r2SCAN+rVV10 predicts that the (010) surface of Ca2CdSe3 [#9] has a surface energy σ of 0.52 J/m2.
r2SCAN, of the electrons alone, at long wavelengths predicts that Sr2Ti3O8 [C2/m] has a refr. index of 2.086 and a birefringence δ of 0.299.
HSE06, on the structure from r2SCAN+rVV10 predicts that Li2O [Fm-3m] has an ε∞ (HSE06) of 2.69. Experiment gives it an electronic permittivity of 2.68 (infrared reflectivity).
r2SCAN gives cubic HfO2 [#225] an elastic shear modulus of 123 GPa and a Young's modulus of 321 GPa. In the lab, HfO2 (P21/c) shows a shear modulus of 109.2 GPa (powder, sonic resonance at room temperature) and a Young's modulus of 283.6 GPa (powder, sonic resonance at room temperature).